hybrid DFT (HSE06) gives orthorhombic SnTi2CaO6 (space group No. 38) a calculated minimum direct band gap of 2.87 eV.

DFT (r2SCAN) gives Th2Pd2Sb (space group P4/mbm) a rigidity modulus of 32 GPa and a Young's modulus of 86 GPa.

DFT (r2SCAN) predicts that tetragonal Sn3PdSr (space group No. 107) has an average energy of a set of vacancies of 1.00 eV.

hybrid DFT (HSE06) gives La3Au3Sb4 (space group I-43d) a calculated band gap of 0.9 eV. Measurements on La3Au3Sb4 (I-43d) find a band gap of 0.15 eV (polycrystal, optical reflectivity).

PET-MAD, by classical dynamics at 300 K predicts that tetragonal Al5Co (space group No. 140) (temperature: 1600) has a linear expansion coefficient α at 300 K from uMLIP molecular dynamics of 13.8 ×10⁻⁶ K⁻¹.

hybrid DFT (HSE06) predicts that Al10Ge2O19 (space group Cmc21) has an E_f of -2.8 eV per atom.

DFT (r2SCAN) gives Zr as a dilute alloying solute in orthorhombic Ir2Fe (space group No. 71) an enthalpy of solution of Zr of -1.63 eV, a heat of solution of zirconium at its solubility limit of 1.49 eV and a change in crystal volume on incorporating a single zirconium impurity of 6.8 Å^3.

DFT (r2SCAN) predicts that tetragonal Ru2W (space group No. 141) has an E_f of 0.0 eV per atom.

DFT (r2SCAN) gives the tetragonal Pd8Y(301) surface (space group No. 139) (remark: on (301), S next to Pd and Y, H to Pd) a r²SCAN co-adsorption energy of adjacent H2S fragments of -1.86 eV.

DFT (r2SCAN) predicts that the cubic NbBaO3(210) surface (slab: large) has a r²SCAN ΔE_ads(H) of -1.08 eV.

r²SCAN+U predicts that triclinic Mn7Cu8YO16 (space group No. 2) has a bulk elastic modulus of 124 GPa.

r²SCAN+rVV10 predicts that Dy4Te3S4 (space group C2/m) has a bulk elastic modulus of 59 GPa.

DFT (r2SCAN) predicts that trigonal Al35SiAs36 (space group No. 164) has a bulk elastic modulus of 93 GPa.

the study of doping limits (r²SCAN+rVV10, against HSE06's band edges) gives monoclinic InSb3Se6 (space group No. 11) an n-type Fermi-level pinning position below the conduction band edge of 0.24 eV and a lowest Fermi level attainable by p-type doping, referenced to the VBM of -0.55 eV.

r²SCANh predicts that rhombohedral Al4CdAs4S (space group No. 160) has a calculated minimum direct band gap of 2.57 eV, a calculated fundamental gap including spin–orbit effects of 2.31 eV, a volumetric mass density of 3.96 g cm⁻³ and a decomposition energy (negative if stable) of -12 meV atom⁻¹.

hybrid DFT (HSE06) predicts that orthorhombic PtSiS (space group No. 29) has a calculated band gap of 1.9 eV.